Computed values

crystal	space group	system	theory	volume per atom [Å3/atom]	experiment
rock-salt PbTe	Fm-3m	(001) in-plane biaxial strain of +0.5%	GFN1-xTB (tight binding)	30.5	unstrained PbTe (Fm-3m): volume = 29.18 Å³/atom (diffraction)
W3MoO12	P4	-	GGA-PBE	14.2	-